Calculations on Ti2AlN MAX phase with B3LYP yield an atomic volume of 13.2 Å³/atom.

In the lab, HgSe (F-43m) shows a C44 of 22.7 GPa (zinc blende, 292 K, ultrasound). With LDA, we obtain for zinc-blende mercuric selenide (F-43m) a C33 of 68.1 GPa, a C44 of 23.3 GPa and a C66 of 23.3 GPa.

Calculations on Cr3Si-type trimolybdenum silicide with GGA-PBE yield a bulk elastic modulus of 250 GPa.

In the lab, Cu2ZnSnSe4 (I-4) shows a formation enthalpy of -391.91 kJ/mol (298 K, calorimetry from elements). Calculations on stannite copper zinc tin selenide with MS2 yield an enthalpy of formation of -0.33 eV per atom.

Calculations on half-Heusler titanium cobalt antimonide (F-43m) with vdW-DF3-opt2 yield an atomic volume of 16.7 Å³/atom.

In the lab, TaPd3 (I4/mmm) shows a formation enthalpy of -144.4 kJ/mol, or -0.3742 eV/atom (direct synthesis calorimetry at 1473 K). Calculations on TiAl3-type TaPd3 with revTPSS yield an enthalpy of formation of -0.51 eV per atom.

Calculations on OsAl2 (I4/mmm) with r²SCAN0 yield a theoretical bandgap energy of 1.70 eV.

Measurements on GaTe (C2/m) find a band gap of 1.8 eV (monoclinic, direct). Calculations on monoclinic GaTe (C2/m) with SCAN yield a theoretical bandgap energy of 1.32 eV.

Measurements on RhAs3 (Im-3) find a bulk modulus of 130 GPa (skutterudite). With r²SCAN, we obtain for skutterudite rhodium triarsenide a bulk elastic modulus of 128 GPa.

Calculations on Cs2In2(Te4O10)(TeO3)2 (P-1) with revTPSS yield a theoretical bandgap energy of 3.15 eV.

Experimentally, Co2TiAl (Fm-3m) has a saturation moment per atom of 0.185 μB. With revPBE, we obtain for Heusler Co2TiAl (Fm-3m) a magnetization M of 0.25 Bohr magnetons per atom.

In experiments on GdN (Fm-3m), the band gap is 0.95 eV (film, 95 nm, optical absorption). With r²SCAN0, we obtain for GdN (gadolinium mononitride) (Fm-3m) a theoretical bandgap energy of 0.79 eV.

With HSE, we obtain for BaGa2Si2O8 (C2/c) a length of lattice vector a of 13.527 Å, a b lattice parameter of 13.287 Å, a lattice constant c of 8.758 Å and a lattice parameter β of 100.74 degrees.

Experiment gives BaCoF4 (Cmc21) an ordered moment of 3.4 μB (for Co, 4.7 K). With PBE+U, we obtain for BaCoF4 (Cmc21) a spin contribution to the Co magnetic moment of 2.59 μB.

Experiment gives AlVTe2O8 (P21/c) a band gap of 2.9 eV (UV-vis diffuse reflectance). With rVV10, we obtain for AlVTe2O8 (P21/c) a theoretical bandgap energy of 2.49 eV.

With revPBE, we obtain for Bi3O4Cl (C2/c) an enthalpy of formation of -1.12 eV per atom.

Experimentally, Ba2SiO4 (Pnma) has a = 7.507, b = 5.811, c = 10.22 Å (powder XRD, on the paper's own axes). Calculations on orthorhombic Ba2SiO4 (Pnma) with revPBE yield a length of lattice vector a of 7.610 Å, a b lattice parameter of 5.925 Å and a lattice constant c of 10.525 Å.

Experimentally, NaI (Fm-3m) has a = 6.47 Å (298 K). With HSE, we obtain for rock-salt sodium iodide a length of lattice vector a of 6.490 Å.

In the lab, GaAsO4 (P3121) shows a formation enthalpy of -240.6 kcal/mol (298 K). Calculations on alpha-quartz-type GaAsO4 (P3121) with r²SCANh yield an enthalpy of formation of -1.67 eV per atom.

In the lab, YbAs (Fm-3m) shows a formation enthalpy of -61.8 kcal/mol (NaCl structure). Calculations on NaCl-type ytterbium monoarsenide with r²SCAN+D3 yield an enthalpy of formation of -1.44 eV per atom.

With r²SCAN, we obtain for C15 ZrCr2 (Fd-3m) (remark: in the listed cell's axes, as a mean over any domains of the calculated I4_1/amd structure) a C11 of 153 GPa, a C12 of 46.8 GPa, a C13 of 46.8 GPa, a C33 of 153 GPa, a C44 of 49.2 GPa and a C66 of 49.2 GPa.

With vdW-DF2, we obtain for dimorphite (tetraarsenic trisulfide) (Pnma) an enthalpy of formation of -0.14 eV per atom.

Experiment gives Ba2TiGe2O8 (Cmm2) a volume of 15.61 Å³/atom (diffraction). Calculations on Ba2TiGe2O8 (barium titanium germanate) (Cmm2) with r²SCAN0 yield an atomic volume of 15.6 Å³/atom.

Experimentally, Rh (Fm-3m) has a bulk modulus of 282 GPa (fcc). With HSE, we obtain for Rh (Fm-3m) a bulk elastic modulus of 295 GPa.

In the lab, NbC (Fm-3m) shows a C44 of 150 GPa (rock salt, single crystal). Calculations on rock-salt niobium(IV) carbide (Fm-3m) with HSE06+D3 yield a C33 of 816 GPa, a C44 of 202 GPa and a C66 of 202 GPa.

With vdW-DF-cx, we obtain for Ce3Ga3Ge2O10S3 (P-62c) an enthalpy of formation of -2.15 eV per atom.

As measured, MoO3 (Pnma) has a formation enthalpy of -745.3 kJ/mol (298 K, Kubaschewski thermochemical tables). With HSEsol, we obtain for alpha-molybdic oxide (Pnma) an enthalpy of formation of -1.89 eV per atom.

With r²SCAN+D3, we obtain for Li2In2GeSe6 (Cc) an enthalpy of formation of -0.84 eV per atom.

In the lab, ErPdSb (F-43m) shows a Young's modulus of 123 GPa (half-Heusler, polycrystal, PEM). Calculations on MgAgAs-type ErPdSb with rev-vdW-DF2 yield a shear modulus (isotropic average) of 46.2 GPa, a polycrystalline Young's modulus E of 120 GPa, an effective isotropic Poisson ratio of 0.294, a C11 of 152 GPa, a C12 of 69.5 GPa and a C13 of 69.5 GPa.

Experimentally, LaPO4 (P21/c) has a volume of 12.66 Å³/atom (diffraction). Calculations on LaPO4 (P21/c) with MACE-MPA-0 (a learned potential that was trained on PBE), at its own relaxed structure and not DFT's yield an atomic volume of 13.2 Å³/atom.

Calculations on KSbSe2 (P-1) (on the r2SCAN+rVV10 structure) with QSGW yield a theoretical bandgap energy of 2.88 eV.

In experiments on TiCo (Pm-3m), the formation enthalpy is -82.6 kJ/mol (298 K, direct synthesis calorimetry). With rev-vdW-DF2, we obtain for B2 TiCo an enthalpy of formation of -0.41 eV per atom.